DFT results

| Crystal | Space group | Case | Theory | Remark | Result | lab value |
|---|---|---|---|---|---|---|
| rhombohedral InAlN2 | R3m | +0.8% strain applied along the [0001] axis | DFT (PBE) | - | hole mass (harmonic mean over directions) 0.278 m_e; energy relative to the unstrained cell 0.741 meV/atom; uniaxial stress, positive in tension 2.341 GPa | - |
| monoclinic Si8C7Ge | Pm | +2.4% strain applied along the [001] axis | PET-OMAD-S (machine-learned potential) | - | volume 11.6 Å³ per atom | - |
| rhombohedral TiNbO4 | R-3m | in the unit cell of HfNbO4 | DFT (PBE) | - | net moment 0.17 μB per atom | - |
| trigonal SnPtS4 | P-3m1 | - | optB88-vdW | - | lowest optical phonon at the zone centre (negative if imaginary) 31.48 cm⁻¹ | - |
| rocksalt KF | - | +2.4% (111) biaxial strain | PBE+D3(BJ) | - | energy relative to the unstrained cell 2.765 meV/atom; mean in-plane stress, positive in tension 1.133 GPa | - |
| tetragonal Fe2RhCo | P4/mmm | +1.12% [100]/[001] shear strain | vdW-DF-C09 | - | density of states within about 0.2 eV of the Fermi level 0.820 states/eV per atom; mean Fermi velocity 2.861 10⁵ m/s; spin polarisation near the Fermi level -65.87 %; largest spin moment on one atom 2.894 μB; energy relative to the unstrained cell 0.801 meV/atom; shear stress 1.861 GPa | - |
| monoclinic GeSi3O8 | C2/m | at 6 gigapascals | HSE06@PBE | - | calculated smallest direct gap 6.209 eV | - |
| ScNbFe4 | F-43m | - | SevenNet-0 (machine-learned potential) | - | energy of formation -0.28 eV per atom | - |
| CuF2 | - | two-dimensional crystal | PBE+U | - | largest spin moment on one atom 0.819 μB | - |
| PbBr2 | Cmce | +1% biaxial strain in the (001) plane | r²SCAN+rVV10 | - | energy relative to the unstrained cell 0.593 meV/atom; mean in-plane stress, positive in tension 0.283 GPa | - |
| CoPt2Ni | Cmmm | +0.75% biaxial strain in the (100) plane | DFT (PBEsol) | not the ground state | lattice constant a 5.327 Å; lattice constant b 7.220 Å; lattice constant c 2.704 Å; density 16.21 g/cm³; mean distance to the nearest neighbour 2.619 Å; shortest distance from Pt to its first shell of neighbours 2.619 Å | - |
| orthorhombic ScZrTaV | Pmm2 | +2.25% (001) biaxial strain | DFT (PBEsol) | - | density of states within about 0.2 eV of the Fermi level 1.186 states/eV per atom; mean Fermi velocity 2.955 10⁵ m/s; energy relative to the unstrained cell 10.88 meV/atom; mean in-plane stress, positive in tension 4.011 GPa | - |
| orthorhombic Nb2TiVO8 | Cmm2 | - | PET-OMat-S (machine-learned potential) | - | lowest optical phonon at the zone centre (negative if imaginary) -35.93 cm⁻¹ | - |
| monoclinic NaLiSn4As4 | P2/m | -0.8% (001) biaxial strain | r2SCAN meta-GGA | - | longest distance from As to its first shell of neighbours 3.012 Å; strain normal to the (001) plane 0.489 % | - |
| tetragonal NaLaTi2O6 | P4/mmm | at 12 gigapascals | DFT (PBE) | - | elastic constant C33 391.8 GPa; elastic constant C44 84.50 GPa | - |
| monoclinic RhSi | P21/c | -3.6% strain applied along the [001] axis | DFT (PBE) | - | volume 13.3 Å³ per atom | unstrained RhSi (P21/c): volume = 13.04 Å³/atom (diffraction) |
| hexagonal Be | P63/mmc | -0.8% (0001) biaxial strain | PET-MAD-S 1.6 (machine-learned potential) | - | volume 7.8 Å³ per atom | unstrained Be (P63/mmc): volume = 8.11 Å³/atom (diffraction) |
| CsCl-type CoGa | - | - | WC | - | density of states within about 0.2 eV of the Fermi level 0.601 states/eV per atom; mean Fermi velocity 2.598 10⁵ m/s | - |
| rhombohedral InAlO3 | R3 | - | SevenNet-l3i5 (machine-learned potential) | - | lowest optical phonon at the zone centre (negative if imaginary) 107.3 cm⁻¹ | - |
| willemite-II Si3N4 | I-43d | -1% uniaxial strain along [111] | DFT-LDA | - | energy relative to the unstrained cell 1.609 meV/atom; uniaxial stress, positive in tension -5.208 GPa | - |
| trigonal InAlP2 | P3m1 | - | DFT (PBE) | - | volume 23.5 Å³ per atom | - |
| monoclinic MgZn3O4 | Cm | +2% strain applied along the [001] axis | PW91 | - | volume 12.4 Å³ per atom | - |
| tetragonal KCuH3 | I4/mcm | +3% equibiaxial strain in (001), other strain components zero | DFT (PBE) | - | energy relative to the unstrained cell 2.652 meV/atom; mean in-plane stress, positive in tension 1.323 GPa | - |
| trigonal W2MoCrN4 | P-3m1 | -2% strain applied along the [0001] axis | SevenNet-0 (machine-learned potential) | - | energy relative to the unstrained cell 7.014 meV/atom; uniaxial stress, positive in tension -10.70 GPa | - |
| Heusler LiAg2In | - | - | DFT (PBEsol) | - | energy of formation -0.24 eV per atom | - |
| monoclinic Ga4Al4P3As5 | Pm | - | MACE-MPA-0 (machine-learned potential) | - | volume 22.6 Å³ per atom | - |
| ScTeCl | - | two-dimensional crystal, biaxial in-plane strain ε = +2% | PET-MAD-S 1.6 (machine-learned potential) | without LO-TO splitting | top optical phonon 290 cm⁻¹ | - |
| orthorhombic SnGeSc4Te8 | C222 | +3% equibiaxial strain in (001), other strain components zero | PET-OMAD-S (machine-learned potential) | - | energy relative to the unstrained cell 16.91 meV/atom; mean in-plane stress, positive in tension 2.889 GPa | - |
| monoclinic Fe2Mn2PdNi | Cm | in the unit cell of Fe2Pt2PdNi | DFT-LDA | doubtful | mean distance to the nearest neighbour 2.523 Å | - |
| MgCdZn2O4 | P3m1 | +0.75% biaxial strain in the (11-20) plane | PBE0@PBE | - | calculated band gap 2.74 eV | - |
| wurtzite CrSe | - | - | DFT (PBE) | - | density of states within about 0.2 eV of the Fermi level 0.718 states/eV per atom; mean Fermi velocity 3.018 10⁵ m/s; spin polarisation near the Fermi level 100 %; largest spin moment on one atom 3.473 μB; energy relative to the NiAs type structure 129.9 meV/atom | CrSe (P63/mmc): ordered moment = 2.9 μB (powder, for Cr, in the basal plane, neutron diffraction) |
| Ba3ZrTi2O9 | Cmmm | -1.6% uniaxial strain along [100] | PW91 | doubtful | hole mass (harmonic mean over directions) 1.242 m_e | - |